{"compound": "Hf2GaSi3", "space_group": "R-3m", "method": "DFT-HSE06", "calculated band gap E_g [eV]": 0.00}
{"compound": "PdNi2Ga", "space_group": "P4/mmm", "method": "PBEsol+DMFT", "max. long-lived d moment (PM state) [μ_B]": 0.266, "largest instantaneous d-shell magnetic moment [μ_B]": 1.020, "QP mass enhancement": 1.978}
{"compound": "SiS2", "space_group": "P3221", "experiment": "SiS2 (I-42d): volume 21.34 Å³/atom (diffraction)", "method": "DFT (LDA)", "average volume per atom [Å³ per atom]": 20.2}
{"compound": "Ba3Ca", "space_group": "Cmmm", "method": "DFT-PBEsol", "remark": "doubtful", "mean Fermi speed [10⁵ m/s]": 2.510}
{"compound": "WHf3O8", "space_group": "P-6m2", "method": "rSCAN", "remark": "doubtful: it includes the strain energy of another functional's geometry", "enthalpy of formation [eV per atom]": -2.73}
{"compound": "V4Au", "space_group": "I4/m", "method": "PBEsol+DMFT", "max. long-lived d moment (PM state) [μ_B]": 0.291, "largest instantaneous d-shell magnetic moment [μ_B]": 1.924, "QP mass enhancement": 1.347}
{"compound": "Sb2Se2ICl", "space_group": "C2/m", "method": "rVV10", "hole conductivity effective mass (directional harmonic mean) [m_e]": 0.348, "Voigt–Reuss–Hill shear modulus [GPa]": 8.27, "polycrystalline Young's modulus (Hill) [GPa]": 22.48, "largest normal-mode wavenumber at the simulation cell's Brillouin-zone center [cm-1]": 206.9, "ΔH_mix relative to SbSeCl (R-3m) and SbSeI (R-3m) [meV per atom]": -0.827, "Poisson's ratio from the Hill-averaged bulk and shear moduli": 0.359}
{"compound": "HfVInN", "space_group": "P-3m1", "method": "MACE-MPA-0 (machine-learned potential)", "incompressibility [GPa]": 117}